Computed values

1. NaAgBr₂ [R-3m, rhombohedral]: HSE06 calculated Eg (direct) 3.70 eV
2. CaZrO₃ [R-3, rhombohedral]: HSE06 calculated Eg (direct) 6.57 eV
3. SrB₄O₇ [Pmn2₁, orthorhombic]: r2SCAN calculated Eg (direct) 8.38 eV
4. Cs3MgCl5 [I4/mcm]: r2SCAN calculated Eg (direct) 5.25 eV
5. Lu₂HgS₄ [P-1, triclinic]: r2SCAN calculated Eg (direct) 2.69 eV
6. YBiO₄ [P2/c, monoclinic]: HSE06 calculated Eg (direct) 2.26 eV
7. BaSc₂Se₄ [Pnma, orthorhombic]: HSE06 calculated Eg (direct) 1.75 eV
8. Sr₂H₃Br [P-3m1, trigonal]: HSE06 calculated Eg (direct) 3.06 eV
9. KNa3Th2P4 [P-3m1]: HSE06 calculated Eg (direct) 2.27 eV
10. Cs₂Zr₂O₅ [C2/m, monoclinic]: r2SCAN calculated Eg (direct) 4.66 eV
11. BiICl₂ [C2, monoclinic]: vdW-DF3-opt2 calculated Eg (direct) 2.61 eV
12. Bi₂OS₂ [P4/nmm, tetragonal]: r2SCAN+rVV10 calculated Eg (direct) 1.09 eV; vs measured: optical gap 0.99 eV (from a Tauc plot that assumes a direct transition, at an unstated temperature, by diffuse reflectance, on a powder)
13. NiPdO₄ [P2/m, monoclinic]: HSE06 calculated Eg (direct) 1.14 eV
14. Cs₆Al₄O₉ [R-3m, rhombohedral]: HSE06 calculated Eg (direct) 4.31 eV
15. Sr2SF2 [P-3m1]: HSE06 calculated Eg (direct) 4.64 eV
16. Li₂SnS₃ [C2/c, monoclinic]: HSE06+D3 calculated Eg (direct) 2.34 eV, density 3.75 g/cm^3, formation energy with respect to competing phases -35 meV per atom; vs measured: band gap 2.38 eV, density 3.507 g/cm³ (monoclinic, X-ray density)
17. KAlTe₂ [C2/c, monoclinic]: HSE06 calculated Eg (direct) 2.84 eV
18. NaMgAlH₆ [R3, rhombohedral]: r2SCAN calculated Eg (direct) 3.03 eV
19. powellite (CaMoO₄): r2SCAN+rVV10 calculated Eg (direct) 3.78 eV; vs measured: band gap 4.76 eV (single crystal, optical absorption edge)
20. Ta2NbCl7 [I4/mmm]: HSE06 calculated Eg (direct) 1.21 eV
21. CsSbSe₂ [P2₁/c, monoclinic]: HSE06 calculated Eg (direct) 2.19 eV
22. AgInS2 [Pna21]: HSE06 calculated Eg (direct) 1.61 eV; vs measured: band gap 1.94 eV (powder, diffuse reflectance)
23. InTiSBr₅ [Pc, monoclinic]: HSE06 calculated Eg (direct) 2.64 eV
24. Rb₂ScInO₄ [C2/m, monoclinic]: HSE06 calculated Eg (direct) 4.49 eV
25. Ag₂Au₃S₅ [C2/m, monoclinic]: HSE06 calculated Eg (direct) 1.40 eV, calculated band gap in the presence of spin-orbit coupling 1.16 eV
26. BiScO₄ [P2/c, monoclinic]: HSE06 calculated Eg (direct) 2.66 eV
27. YAgS₂ [I4₁md, tetragonal]: HSE06 calculated Eg (direct) 3.24 eV
28. ZrO(TeO₃) [P2₁/c, monoclinic]: HSE06 calculated Eg (direct) 4.92 eV
29. Ba₂ZnCl₆ [P2₁, monoclinic]: r2SCAN+rVV10 calculated Eg (direct) 5.50 eV
30. Li₃Cu₅Ge₄O₁₂ [P2/m, monoclinic]: HSE06 calculated Eg (direct) 2.65 eV
31. NbVO5 [P21/c]: HSE06 calculated Eg (direct) 3.51 eV
32. Pb₂InI₅ [I4/mcm, tetragonal]: HSE06 calculated Eg (direct) 2.45 eV